Calculated properties

GeZrO₄ [Pmn2₁, orthorhombic] / HSE06@PBE / computed minimum vertical band gap 3.813 eV
ordered Ga₀.₂₅Al₀.₇₅P₀.₂₅As₀.₇₅ [Cm, monoclinic], under uniaxial strain of +1.6% in the [010] direction / PBE0@PBE / computed minimum vertical band gap 2.695 eV
ordered CdSn₀.₅Ge₀.₅O₃ [R3, rhombohedral], external pressure of 8 GPa / B3LYP / computed minimum vertical band gap 3.033 eV
NaMgHBr₂ [P2/m, monoclinic], in the unit cell of NaMgHCl₂ / DFT-PBEsol / computed minimum vertical band gap 4.073 eV
Hf₃SiO₈ [Immm, orthorhombic] / RPBE / computed minimum vertical band gap 2.970 eV
ordered In₀.₅Ga₀.₅N [P3m1, trigonal] / PBE0 / computed minimum vertical band gap 1.924 eV [experiment: In0.5Ga0.5N (alloy, wurtzite, P63mc): band gap 1.75 eV (film, 295 K, optical absorption)]
Zn2GeO4 [I-42d] / HSE06@PBE / computed minimum vertical band gap 3.847 eV [experiment: Zn2GeO4 (willemite, R-3): band gap 4.6 eV]
Ba₂GaTaO₆ [P4/mmm, tetragonal], (100) biaxial strain, ε = +2.4% / PBE+rVV10L / computed minimum vertical band gap 1.825 eV
hafnium germanate [P4̄m2, tetragonal] / GW (G0W0 from PBE) / computed minimum vertical band gap 2.149 eV
ordered K₀.₅Na₀.₅F [R3̄m, rhombohedral], under +2.25% shear between [112̄0] and [0001] / HSE06@PBE / computed minimum vertical band gap 8.349 eV
BeZn₃Te₄ [Cm, monoclinic], uniaxial [001] strain of +3%, laterally clamped / PBE0@PBE / computed minimum vertical band gap 2.911 eV
ordered PbMo₀.₅W₀.₅O₄ [I4̄, tetragonal], under uniaxial strain of -1% in the [110] direction / HSE06@PBE / computed minimum vertical band gap 4.117 eV
ScAlBN₃ [P3m1, trigonal] / GW (G0W0 from PBE) / computed minimum vertical band gap 4.012 eV
CaInNH₂ [P6̄m2, hexagonal] / rev-vdW-DF2 / computed minimum vertical band gap 0.602 eV
CdZnTe2 [P3m1] / DFT-HSE06 / computed minimum vertical band gap 1.468 eV
SnCSi₂O₈ [C2, monoclinic] / GLLB-SC / computed minimum vertical band gap 5.614 eV